compound  symmetry  method  atomic volume [Å³ per atom]  experiment
InKAs  P-1  r2SCAN  31  -
Ni6RhZr2  C2/m  SevenNet-l3i5 (machine-learned potential)  14  -
Sc2CF2 MXene  P-3m1  PBEsol  13  -
Tl6AsPO8  P3  PBEsol  20  -
In3Au4Sb3  P3m1  PBEsol  24  -
perovskite strontium ferrate(IV)  -  r²SCAN-L  11  -
In3AlGaP5  Pm  PBEsol  23  -
Cd2Hg6SeS3Te4  Pm  PET-OMat-S (machine-learned potential)  32  -
Ta2SnS6  P-1  rev-vdW-DF2  21  -
SnGePb3Si3  Cm  r2SCAN  29  -
Mo2IrNiGe2  P-4m2  r²SCAN+rVV10  14  -
Ag2Al  P4/nmm  r²SCAN+rVV10  17  -
VNbO5  Pmn21  HSE06+D3  13  -
GaIn3Al4N8  Cm  SevenNet-l3i5+D3(BJ) (machine-learned potential)  12  -
ScHfAg4  P4/mmm  r2SCAN  18  -
HgAg2GeSe2Te2  Fmm2  PET-OMAD-S (machine-learned potential)  29  -
Na2CO3  P63/mmc  r2SCAN  12  Na2CO3 (C2/m): volume 11.39 Å³/atom (110 K, diffraction)
ZrHf2NaO6  Cm  PBEsol  12  -
Ni2C  I4/mcm  PBEsol  8  -
Hg2MgS3  Cm  r²SCAN+rVV10+SOC  24  -
Ni2Sc2Se7  Fd-3m  PET-OMat-S (machine-learned potential)  21  -
Hg4CdSeS4  P1  BEEF-vdW  28  -
Li4Si2Se3S3  P1  r2SCAN  21  -
ordered Mg0.75Zn0.25Se  I-42m  HSE12s  25  -